We ran GFN1-xTB (tight binding) on omega-phase Ti (+0.75% [11-20]/[0001] shear strain) and found that its E_strained − E_unstrained is 0.070 meV/atom and its tangential stress is 0.151 GPa. We ran GLLB-SC on CdZnTe2 (R3m) and found that its computed E_gap is 1.43 eV. When cubic Laves phase W₂Zr is calculated with WC, the volume per atom is 18.2 Å^3/atom. Experimentally, it has a volume of 18.36 Å³/atom (diffraction). We ran PBE on Cd3PbF8 (Pm-3m) and found that its computed E_gap is 2.73 eV.